DFT results

crystal; symmetry; case; functional; remark; result; expt.
pyrochlore-type lanthanum zirconium oxide; -; P at the O position (P_O) (next to 4 La), 1 in 28; r²SCAN; -; substitution energy E_sub 9.69 eV; -
CsRbHCl; R3m, rhombohedral; -; DD-PBE0; -; "theoretical maximum gap around the Fermi energy 5.995 eV; theoretical ε(lowest unoccupied) − ε(highest occupied) 5.995 eV"; -
NbV3Mo2Si4; Amm2, orthorhombic; -; HSE06; -; "density of states within about 0.4 eV of the Fermi energy 0.488 states/eV per atom; mixing energy relative to Nb2MoSi2 and V2MoSi2 in the P4/mbm structure 19.78 meV per atom"; -
Sc2SiSe; R-3m, rhombohedral; -; HSE06; -; density of states within about 0.2 eV of the Fermi energy 0.140 states/eV per atom; -
CuIrS2; C2/m, monoclinic; (100) facet, 5.8 Å film; HSE06; doubtful: the cells may differ in a second way, such as a distortion that only some of them made, so their differences needn't come from the stated change; ionization energy 4.74 eV; -
YScAlInN4; P2/m; -; PBEsol; doubtful; me* 0.43 m_e; -
dilithium peroxide; P-6m2, hexagonal; neutral vacancy on the O sublattice (V_O), 48-atom cell; DD-RSH-CAM; -; "theoretical maximum gap around the Fermi energy 7.361 eV; theoretical ε(lowest unoccupied) − ε(highest occupied) 7.361 eV"; undoped LiO (P63/mmc): optical gap 3.0 eV (powder, 295 K, UV/Vis diffuse reflectance)
gold; Im-3m, cubic; -; mBEEF; -; density of states within about 0.4 eV of the Fermi energy 0.269 states/eV per atom; -
VNCl4; P-1, triclinic; neutral vacancy on the N sublattice (v_N), 36-atom cell; r2SCAN+rVV10; -; "theoretical maximum gap around the Fermi energy 0.763 eV; theoretical ε(lowest unoccupied) − ε(highest occupied) 0.763 eV"; -
Y2SnC; R-3m, rhombohedral; -; r²SCAN; -; "density of states within about 0.2 eV of the Fermi energy 0.276 states/eV per atom; Fermi velocity averaged over the Fermi surface 6.657 10⁵ m/s"; -
Ti2Pd2Ni2InAl; P-4m2, tetragonal; neutral Ni on the In site (Ni_In), 32-atom cell; optB88-vdW; doubtful: the average over energy may be far from the value at the Fermi level itself, and can even change the other way; density of states within about 0.4 eV of the Fermi energy 0.814 states/eV per atom; -
HfWCr4; F-43m, cubic; neutral vacancy on the Cr sublattice (V_Cr), 24-atom cell; MS0; -; density of states within about 0.4 eV of the Fermi energy 0.840 states/eV per atom; -
MgHf2C; R-3m; (11-20) surface, 9.8 Å film; PBEsol; -; surface energy per unit area 2.23 J m-2; -
AlGa5PAs2Sb3; Cm; -; r²SCAN; -; "direction-averaged hole mass mh (harmonic mean) 0.105 m_e; mixing energy relative to Ga6PAs2Sb3 and Al6PAs2Sb3 in the Cm structure 11.24 meV per atom"; -
Pd3Pb2Se2; R-3m, rhombohedral; Sn at the Pb position (Sn_Pb) (6-fold site), 1 in 8; r2SCAN+SOC; -; density of states within about 0.4 eV of the Fermi energy 0.373 states/eV per atom; -
delafossite copper indium oxide; R-3m, rhombohedral; S at the O position (S_O), 3.12% S; DD-r2SCANH; doubtful: differences from other cells or methods may come from unequal k-meshes, smearings or other settings; "theoretical maximum gap around the Fermi energy 2.398 eV; theoretical ε(lowest unoccupied) − ε(highest occupied) 2.398 eV"; -
B19′ TiPd; -; (010) facet, 13.6 Å film; EAM (force field); doubtful; surface energy per unit area 1.39 J m-2; -
Mo4S5Te3; Pm; Sb substituting for Te (site 1 of 3), 1 in 6; r²SCAN; -; "net spin magnetic moment per cell 0.959 μB; maximum spin magnetic moment on a single atom 0.216 μB"; -
GaNbO4; I41md; neutral Ga vacancy, 36-atom cell, from the pure elements; optPBE-vdW; doubtful: it includes the strain energy of another functional's geometry; ΔEf 9.06 eV; -
V3Mo3Sb2; R32, rhombohedral; -; HSE06; -; density of states within about 0.2 eV of the Fermi energy 0.536 states/eV per atom; -
HfZr2; P6/mmm, hexagonal; (10-10) facet, 8.6 Å film; SevenNet-0 (machine-learned potential); -; surface energy per unit area 1.37 J m-2; -
Ti5Ru8Al3; P2/m; Zn substituting for Al (site 2 of 2), 1 in 6; r²SCAN; -; "a-axis lattice constant 6.784 Å; length of lattice vector b 3.054 Å; cell parameter along the c axis 10.89 Å; doped-site bond distance d_avg, averaged over the 14 nearest neighbours 2.793 Å; relative variation of the volume per atom 0.007 %"; -
Mg2Sc3Ni2; Cmmm, orthorhombic; (110) facet, 10.8 Å film; HSE06; -; theoretical band-gap energy 0.00 eV; -
MgCuP; P-62m, hexagonal; (10-10) facet, 21.7 Å film; HSE06; -; ionization energy 3.10 eV; -
ilmenite-type LiNbO3; R-3; Ru substituting for Nb, 1 in 8; PBEsol; -; "net spin magnetic moment per cell 3 μB; maximum spin magnetic moment on a single atom 1.541 μB"; -
Co2PtNi3Al6; P2/m, monoclinic; -; PET-OMat-S (machine-learned potential); -; ΔHf -0.67 eV per atom; -
MgCeNi4; F-43m; -; r²SCAN; doubtful: the moment doesn't fit the electron count, so bands are partly filled on this k-mesh; maximum spin magnetic moment on a single atom 0.125 μB; -
InGa5P2As4; Pmm2, orthorhombic; Hg at the Ga position (Hg_Ga) (site 1 of 5), 1 in 10; r²SCAN; -; substitution energy E_sub 1.91 eV; -
LiBa2RuO6; Fm-3m, cubic; (110) facet, 5.6 Å film; HSE06; -; theoretical band-gap energy 1.33 eV; -
TlCdCrCl6; P312, trigonal; (11-20) facet, 9.7 Å film; r²SCAN; -; ionization energy 7.25 eV; -
Mg2WMoO6; R3, rhombohedral; -; PBEsol; -; "density of states within about 0.4 eV of the Fermi energy 0.399 states/eV per atom; spin polarization around the Fermi energy -28.52 %; maximum spin magnetic moment on a single atom 1.309 μB"; -
WPt3Ni; C2/c, monoclinic; (010) facet, 13.7 Å film; r²SCAN; -; density of states within about 0.2 eV of the Fermi energy 0.848 states/eV per atom; -